Within PET-OMat-S (machine-learned potential), AlN (F-43m, no. 216) (at 8 GPa) is found to have a mean atomic volume of 10 Å³ per atom. When AlN (P63mc) at ambient pressure is measured, the volume is 10.43 Å³/atom (diffraction).

Within AM05, BiAlMg2O6 (R3, no. 146) (remark: doubtful) is found to have a harmonic mean of the directional hole effective masses of 2.229 mₑ.

Within DSH, zinc-blende BeS (F-43m, no. 216) ((110) biaxial strain, ε = -1%) is found to have a calculated energy band gap of 4.5 eV. Experimentally, unstrained BeS (F-43m) has a band gap of 5.5 eV.

Within HSE06, Ti3HfZn4 (P4/mmm) is found to have a mean atomic volume of 16 Å³ per atom.

Al2GaPd2 (P-3m1, no. 164) was studied in HSE06, where its formation enthalpy equals -0.8 eV per atom.

Within HSE06, L12 Pd3Ti (Pm-3m, no. 221) (-3% strain applied along the [111] axis) is found to have a softest optical mode frequency at q = 0 (negative if unstable) of 121.6 1/cm.

Within r²SCAN+rVV10, V2Mn3O8 (P-1, no. 2) is found to have a highest spin moment of any atom of 4.223 Bohr magnetons. Experiment gives V2Mn3O8 (Cmce) an ordered moment of 3.9 μB (for Mn, 3.04 K, neutron powder diffraction).

Within PBEsol+SOC, Zn2Ru4TiGe (P4/mmm, no. 123) is found to have a DOS within ~0.2 eV of EF of 0.945 states/eV per atom.

Within DD-r²SCANH, GaScLi2Te4 (I-4, no. 82) is found to have a calculated energy band gap of 2.6 eV.

Within HSE06, InNi (P63/mmc, no. 194) is found to have a mean atomic volume of 17 Å³ per atom.

In2Mg (Cmmm, no. 65) was studied in PBEsol (remark: without LO-TO splitting), where its maximum zone-center phonon frequency (no LO-TO splitting) equals 182 1/cm.

ordered ScSb0.2As0.8 (Immm, no. 71) was studied in SCAN, where its DOS within ~0.2 eV of EF equals 0.130 states/eV per atom.

Sn2Ag2Ba (I4/mmm, no. 139) (+1.5% biaxial strain in (100), no Poisson relaxation) was studied in r2SCAN (remark: without LO-TO splitting), where its maximum zone-center phonon frequency (no LO-TO splitting) equals 138 1/cm.

Within WC, TaGe2 (P6222, no. 180) is found to have a DOS within ~0.4 eV of EF of 0.321 states/eV per atom.

Within HSE06, Pt2Ta (I4/mmm, no. 139) is found to have a formation enthalpy of -0.9 eV per atom.

Within r2SCAN, In5P2As2Sb (Cm, no. 8) (-0.8% strain applied along the [100] axis) is found to have a mean atomic volume of 28 Å³ per atom.

Within DSH, YLiK2I6 (Fm-3m, no. 225) is found to have a calculated direct gap Eg,dir of 5.341 eV.

Within r2SCAN, RuNiMo (P-6m2, no. 187) is found to have a mean atomic volume of 13 Å³ per atom.

AlAgTe2 (P-4m2, no. 115) was studied in SG4 (remark: without LO-TO splitting), where its maximum zone-center phonon frequency (no LO-TO splitting) equals 340 1/cm.

Within LDA, Mg2BaS3 (P-3m1, no. 164) is found to have a calculated energy band gap of 1.5 eV.

PdPtCa2 (Fm-3m, no. 225) was studied in PET-OMAD-S (machine-learned potential), where its mean atomic volume equals 20 Å³ per atom.

TaTi3O (Pm-3m, no. 221) was studied in HSE06, where its softest optical mode frequency at q = 0 (negative if unstable) equals 184.0 1/cm.

Within LDA, SiS2F5 (C2/m, no. 12) is found to have a mean atomic volume of 14 Å³ per atom.

Nb2La5O12 (C2/m, no. 12) was studied in r2SCAN, where its softest optical mode frequency at q = 0 (negative if unstable) equals 86.18 1/cm.